Simulation summary

## RbBSe3 (P2_1/c), (100)-plane biaxial strain: -0.8%
DFT (PBEsol) results
volume per atom: 26.1 Å3/atom
measured: unstrained RbBSe3 (P21/c): volume 26.77 Å³/atom (diffraction)

## Sn4Cu3Au (P2/m)
SevenNet-l3i5 (machine-learned potential) results
volume per atom: 20.4 Å3/atom

## tetragonal lithium indium oxide
DFT (PBE) results
volume per atom: 11.6 Å3/atom

## ordered Hf0.5Zr0.5Se2 (C2/m), -3% uniaxial deformation along [100]
PBE+D3(BJ) results
volume per atom: 23.9 Å3/atom

## ordered Ba0.5Sr0.5Hf0.5Zr0.5O3 (Pmmm)
DFT (PBE) results
volume per atom: 14.7 Å3/atom

## ordered In0.5Ga0.5S0.5Se0.5 (P-6m2), -1% uniaxial deformation along [0001]
SevenNet-0+D3(BJ) (machine-learned potential) results
volume per atom: 25.6 Å3/atom

## Ni3PtSi4 (Pmc2_1)
DFT (PBE) results
volume per atom: 13.0 Å3/atom

## CuSbS2 (copper antimony disulfide) (Pnma), +1% uniaxial deformation along [001]
DFT (PBEsol) results
volume per atom: 20.1 Å3/atom
measured: unstrained CuSbS2 (Pnma): volume 20.70 Å³/atom (diffraction)

## ordered Hf0.5Ti0.5SiC2 (P3m1), (0001)-plane biaxial strain: -3%
vdW-DF-cx results
volume per atom: 11.8 Å3/atom

## InCu2ScO4 (P-3m1), -1% uniaxial deformation along [1-100]
DFT (PBE) results
volume per atom: 13.6 Å3/atom

## Ni4HoS7 (Pmmn)
DFT (PBE) results
volume per atom: 17.1 Å3/atom

## Al2NP (R3m)
DFT-LDA results
volume per atom: 14.7 Å3/atom

## S (R-3)
rev-vdW-DF2 results
volume per atom: 22.5 Å3/atom
measured: volume 24.10 Å³/atom (diffraction)

## Cu2MnHfS4 (I-42m)
DFT (PBE) results
remark: not the ground state
volume per atom: 20.7 Å3/atom

## Hf2ZrC3 (P-3m1)
PET-OMAD-S (machine-learned potential) results
volume per atom: 12.4 Å3/atom

## Fe2Pt2PdNi (Cm)
PET-OMat-S (machine-learned potential) results
volume per atom: 13.1 Å3/atom

## Al2GaN3 (Immm), +1.6% uniaxial deformation along [100]
DFT-LDA results
volume per atom: 8.6 Å3/atom

## SrRuO2S (P4/mmm)
DFT (PBEsol) results
volume per atom: 15.0 Å3/atom

## Cs2S3 (dicesium trisulfide) (Cmc2_1)
MACE-MPA-0 (machine-learned potential) results
volume per atom: 36.8 Å3/atom
measured: volume 34.21 Å³/atom (diffraction)

## Ti3C2 (R3m), +1% biaxial strain in the (0001) plane
GFN1-xTB (tight binding) results
volume per atom: 11.7 Å3/atom

## GaAl2NAs2 (P3m1)
DFT (PBEsol) results
volume per atom: 18.8 Å3/atom

## Hg3Pb5S4Se4 (R3m)
PET-OMat-S (machine-learned potential) results
volume per atom: 34.2 Å3/atom

## Ti3NbSi8 (Cm)
r2SCAN meta-GGA results
volume per atom: 14.3 Å3/atom

## CsGeBrI2 (Cm)
MACE-MPA-0 (machine-learned potential) results
volume per atom: 44.3 Å3/atom